Calculated properties

We ran DFT-PBEsol on Au₂CdPbS₄ (#31) and found that its calculated E_g is 0.2 eV.

We ran hybrid DFT (HSE06) on Cd3Mg2Se5 (Imm2) and found that its calculated E_g is 2.2 eV.

We ran hybrid DFT (HSE06) on Ga₂O₈PTa (#65) (under an applied pressure of 6 GPa) and found that its calculated E_g is 3.1 eV.

We ran SCAN+rVV10 on simple cubic P (under an applied pressure of 2.5 GPa) and found that its calculated E_g is 0.0 eV. Experiment gives P (orthorhombic black phosphorus (A17), Cmce) at ambient pressure a band gap of 0.35 eV.

We ran TPSSh on C₆H₁₂N₄O₈Sn (#2) and found that its calculated E_g is 3.8 eV.

When MgCdSSe (R3m) (+0.75% uniaxial strain along [0001]) is calculated with DD-r2SCANH, the calculated E_g is 2.9 eV.

When GaIn₆N₇ (#146) is calculated with B3PW91, the calculated E_g is 1.0 eV.

When BiCa₂Mg₂P₂SbSr₂ (#8) is calculated with HSE12, the calculated E_g is 1.5 eV.

When As₄Ga₂MgSi (#39) is calculated with DFT (LDA) (remark: doubtful: the gap is so narrow that the bands may be crossed or inverted), the calculated E_g is 0.1 eV.

We ran HSE06+D3(BJ) on C₈H₁₀N₂ (#14) (under an applied pressure of 6 GPa) and found that its calculated E_g is 7.0 eV.

We ran vdW-DF on VSn2S4Se2 (C2/m) and found that its calculated E_g is 0.0 eV.

We ran PBE0 on HgMg₂Se₂Te (#36) and found that its calculated E_g is 2.8 eV.

We ran hybrid DFT (HSE06) on ZnSnSSe (P63mc) (+0.5% biaxial strain in the (0001) plane) and found that its calculated E_g is 1.3 eV.

When CdSe (#225) (+0.75% strain applied along the [001] axis) is calculated with hybrid DFT (HSE06) (remark: doubtful), the calculated E_g is 0.3 eV. In experiments on unstrained CdSe (phase not stated), the band gap is 1.73 eV (bulk macrocrystals).

When Al₂CaS₄ (#97) (-0.8% strain applied along the [100] axis) is calculated with GW (G0W0@r2SCAN), the calculated E_g is 5.4 eV. When unstrained Al2CaS4 (Fddd) is measured, the band gap is 4.83 eV (single crystal, 13 K, optical absorption).

When O₂V (#12) (at the lattice parameters of MnO₂) is calculated with DFT (r2SCAN), the calculated E_g is 0.0 eV. In experiments on unstrained O2V (P21/c), the band gap is 0.7 eV (300 K).